PBEsol run on Pt₇Mo (P6̄m2) finished: incompressibility = 291 GPa
MGGAC run on BiInNa₂Br₆ (R3) (remark: doubtful) finished: electron effective mass m* = 1.14 mₑ
PBEsol run on Sc₂MgSiO₆ (R3̄) finished: incompressibility = 153 GPa
PBEsol run on KNa₄I₅ (R3̄m) finished: calculated E_gap = 3.59 eV
optPBE-vdW run on V₂TaGe₂ (P4/mbm), +2% uniaxial strain along [100] finished: reflectance (589 nm) = 53.47 %, optical constant n at 589 nm = 3.276, imaginary part of the refractive index at 589 nm = 3.143, optical constant n at 193 nm = 1.858, imaginary part of the refractive index at 193 nm = 2.771
PBEsol+DMFT run on CoRhMnSi (F4̄3m), -2% biaxial strain in the (001) plane finished: maximum dynamically screened moment of a d shell in the paramagnetic state = 3.541 μB, max. d-shell μ_inst = 3.699 μB
LDA run on C₁₈H₁₂Cl₄ (P1̄) finished: calculated E_gap = 1.29 eV
vdW-DF-cx run on InNi₂Y (P6₃/mmc) finished: D(E) averaged from about 0.2 eV below to about 0.2 eV above E_F = 0.683 states/eV per atom
PET-OMat-S (machine-learned potential) run on Sc₄SiPS₂ (Cmme) finished: transverse elastic wave velocity in the polycrystal = 4.221 km/s, θ_D^el = 524.3 K
mBEEF run on CdMgC₂N₄ (R3̄m), on the lattice of MgZnC2N4 finished: electron effective mass m* = 0.88 mₑ
MACE-MPA-0 (machine-learned potential) run on Bi₂InSe₄ (Pbam) (remark: doubtful: it relaxed to a cell whose proportions differ from the given one's by over 8%; without LO-TO splitting) finished: highest-frequency Γ mode without LO–TO splitting = 163 cm⁻¹
MACE-MPA-0 (machine-learned potential) run on V3W5 (Im-3m), -1.2% uniaxial strain along [111] finished: mean atomic volume = 15.1 Å3/atom
HSE06 run on HgCd₂Mg₃Se₆ (P3m1) finished: lattice parameter a = 4.293 Å, cell length c = 20.86 Å, D_calc = 4.848 g/cm^3, average nearest-neighbor distance = 2.606 Å, shortest Cd–X distance (X in the first shell) = 2.645 Å, longest Cd–neighbour distance in the first coordination sphere = 2.666 Å
PBEsol run on HgZn₅S₆ (P1) finished: mean atomic volume = 18.2 Å3/atom
HSE06+D3 run on C₁₈H₁₀S₄ (P1̄) finished: mean atomic volume = 12.6 Å3/atom
HSE06 run on Sc5TiZn6 (Immm) finished: D(E) averaged from about 0.4 eV below to about 0.4 eV above E_F = 0.495 states/eV per atom, spin polarization P close to the Fermi level = -4.16 %, largest single-site spin moment (m_max) = 1.460 μB
PET-OMat-S (machine-learned potential) run on Li2HgSiS3Se (Cc) finished: mean atomic volume = 22.3 Å3/atom
mBEEF run on CoCaGe (P4/nmm), at 3 GPa finished: D(E) averaged from about 0.2 eV below to about 0.2 eV above E_F = 0.559 states/eV per atom
r²SCAN+rVV10 run on zirconium titanate (P4̄2₁m) (remark: doubtful) finished: electron effective mass m* = 3.98 mₑ
r²SCANh run on SrTe₃ (P4̄2₁m) finished: calculated E_g (direct) = 1.618 eV
PBEsol run on AgSbS2 (Pnma), at 3 GPa finished: mean atomic volume = 21.3 Å3/atom [measured: AgSbS2 (C2/c) at ambient pressure: volume 23.17 Å³/atom (diffraction)]
PET-OMat-S (machine-learned potential) run on MgZn3O4 (Pm), +0.75% uniaxial strain along [001] finished: mean atomic volume = 12.4 Å3/atom
PBEsol run on Mn₇SrO₁₂ (Im3̄), -3% biaxial strain in the (001) plane, other dimensions held finished: largest single-site spin moment (m_max) = 3.652 μB, energy relative to the unstrained structure = 25.48 meV atom⁻¹, half-trace of the in-plane stress tensor (compression negative) = -10.53 GPa
PET-OMat-S (machine-learned potential) run on MgCaC₂N₄ (R3̄m) finished: elastic stiffness constant C44 = 5.95 GPa, ν (Hill average) = 0.378